First-principles data

GdSi [Pnma] | RPBE | atomic volume: 22.9 Å³ per atom [experiment: volume 22.12 Å³/atom (diffraction)]
anti-ReO3 Cu3N | HSE | atomic volume: 13.9 Å³ per atom [experiment: volume 13.87 Å³/atom (diffraction)]
alpha-Rh2O3 | vdW-DF-cx | atomic volume: 10.5 Å³ per atom
spinel CuRh2S4 | r²SCAN | atomic volume: 16.8 Å³ per atom [experiment: volume 16.76 Å³/atom (diffraction)]
Ba2GaSe4 [P21/c] | revTPSS | atomic volume: 30.8 Å³ per atom
δ′-LiAl3 [Pm-3m] | GGA-PBE | atomic volume: 16.3 Å³ per atom
cubic double perovskite Ba2MgWO6 | r²SCAN0 | atomic volume: 13.1 Å³ per atom [experiment: volume 13.35 Å³/atom (diffraction)]
orthorhombic LaScO3 [Pnma] | vdW-DF-cx | atomic volume: 13.1 Å³ per atom [experiment: volume 13.31 Å³/atom (diffraction)]
Th2S3 [Pnma] | optB88-vdW | atomic volume: 23.5 Å³ per atom [experiment: volume 23.61 Å³/atom (diffraction)]
USi2 [I41/amd] | vdW-DF-cx | atomic volume: 17.7 Å³ per atom [experiment: volume 18.14 Å³/atom (diffraction)]
Ba2BiInS5 [Cmc21] | LDA | atomic volume: 25.6 Å³ per atom [experiment: volume 27.36 Å³/atom (293 K, diffraction)]
rock-salt AgF | vdW-DF3-opt2 | atomic volume: 15.0 Å³ per atom [experiment: volume 14.89 Å³/atom (diffraction)]
rock-salt RbI | HSE06+D3 | atomic volume: 46.9 Å³ per atom [experiment: volume 49.47 Å³/atom (diffraction)]
InCl3 [C2/m] | r²SCAN | atomic volume: 28.1 Å³ per atom
B2 RhAl | B3LYP | atomic volume: 13.5 Å³ per atom
calcite-type GaBO3 [R-3c] | optB86b-vdW | atomic volume: 8.7 Å³ per atom [experiment: volume 8.53 Å³/atom (100 K, diffraction)]
ReCl3 [R-3m] | GGA-PBE (remark: it relaxed far from the starting structure) | atomic volume: 31.8 Å³ per atom [experiment: volume 26.13 Å³/atom (diffraction)]
CdSb-type ZnAs | revTPSS | atomic volume: 19.1 Å³ per atom [experiment: volume 19.46 Å³/atom (100 K, diffraction)]
monoclinic La2Ti2O7 | r²SCANh | atomic volume: 12.7 Å³ per atom [experiment: volume 12.65 Å³/atom (diffraction)]
EuGe2-type SrGe2 | optB86b-vdW | atomic volume: 25.2 Å³ per atom [experiment: volume 25.11 Å³/atom (diffraction)]
Li2ZnGe [F-43m] | BLYP | atomic volume: 15.5 Å³ per atom [experiment: volume 14.28 Å³/atom (diffraction)]
B31 RhGe | PET-OMat (a learned potential that was trained on PBE), at its own relaxed structure and not DFT's | atomic volume: 15.5 Å³ per atom [experiment: volume 15.01 Å³/atom (diffraction)]
Hg3Se2Br2 [C2/m] | r²SCANh | atomic volume: 30.2 Å³ per atom [experiment: volume 28.79 Å³/atom (diffraction)]
C-type Dy2O3 | rev-vdW-DF2 | atomic volume: 14.9 Å³ per atom [experiment: volume 15.01 Å³/atom (diffraction)]